Simulation summary

r2SCAN run on TiTaCoAl3 in Amm2, #38 finished: cell volume per atom = 14.7 Å³/atom
LDA run on GaN in P63/mmc, #194 finished: cell volume per atom = 11.0 Å³/atom [experiment: GaN (P63mc): volume = 11.52 Å³/atom (diffraction)]
r2SCAN run on zircon-type YAsO4 in I41/amd, #141 finished: cell volume per atom = 13.2 Å³/atom [experiment: volume = 12.40 Å³/atom (diffraction)]
GFN1-xTB (tight binding) run on diamond cubic Si in Fd-3m finished: cell volume per atom = 22.0 Å³/atom [experiment: volume = 20.02 Å³/atom (298 K, diffraction)]